First-principles data

compound & symmetry & case & theory & theoretical E$_{gap}$ [eV] & measured \\
\hline
orthorhombic ordered In$_{0.5}$Al$_{0.25}$Ga$_{0.25}$P$_{0.75}$As$_{0.25}$ & Pmm2, orthorhombic & - & HSE06 hybrid DFT & 1.7 & - \\
Pd2TeS3 & P21 & (001) surface, 6.2 Å film & DFT (PBE) & 0.0 & - \\
hexagonal BaSn$_5$ & P6/mmm, hexagonal & (11$\bar{2}$0) surface, 10.7 Å thick film & r2SCAN meta-GGA & 0.0 & bulk BaSn5 (hP6-BaSn5 type, P6/mmm): band gap 0 eV (a metal, no gap) \\
AlGaH6 & Imma & - & HSE06@PBE & 2.1 & - \\
A-type lutetium oxide & P$\bar{3}$m1, trigonal & - & DFT (PBE) & 3.9 & Lu2O3 (Ia-3): band gap 5.5 eV \\
hexagonal indium monotelluride (InTe) & P6$_3$/mmc, hexagonal & ultrathin sheet, 1 monolayer & LDA (VWN) & 1.4 & InTe (P63/mmc): band gap 2.1 eV (film, 1 layer, scanning tunnelling spectroscopy) \\
monoclinic HfO2 & P21/c & (010) surface, 5.2 Å film & HSE06@PBE & 3.4 & bulk HfO2 (monoclinic, P21/c): band gap 5.7 eV \\
monoclinic Hf$_2$SnS$_6$ & C2/m, monoclinic & - & HSE06@PBE & 1.5 & - \\
rhombohedral bismuth telluride (Bi$_2$Te$_3$) & R$\bar{3}$m, rhombohedral & ultrathin sheet, 1 monolayer & HSE06@PBE & 1.5 & Bi2Te3 (R-3m): band gap 0.1 eV (film, 2 layers, Scanning tunnelling spectroscopy) \\
monoclinic ordered Cd$_{0.2}$Mg$_{0.8}$O & Cm, monoclinic & - & mBJ & 3.6 & - \\
SiGe & R-3m & (0001) surface, 12.8 Å film, hydrogen-capped & HSE06@PBE & 1.6 & Si0.5Ge0.5 (alloy, amorphous): optical gap 1.45 eV (film, hydrogenated a-Si,Ge:H, about 50 at.% Ge, glow discharge, Tauc plot) \\
hexagonal close-packed silver & - & (10$\bar{1}$0) surface, 9.9 Å thick film & r2SCAN meta-GGA & 0.0 & bulk Ag (phase not stated): band gap 0 eV (a metal, no gap) \\
monoclinic aluminum niobate (AlNbO$_4$) & P2$_1$, monoclinic & - & HSE06 hybrid DFT & 4.1 & - \\
CsAlS2 & C2/c & - & r2SCAN meta-GGA & 4.1 & - \\
hexagonal ZrBeSi & P6$_3$/mmc, hexagonal & (11$\bar{2}$0) surface, 7.4 Å thick film & revTPSS & 0.0 & - \\
monoclinic ordered MoS$_{1.5}$Te$_{0.5}$ & Cm, monoclinic & ultrathin sheet, 2 ML & DFT-LDA & 1.1 & - \\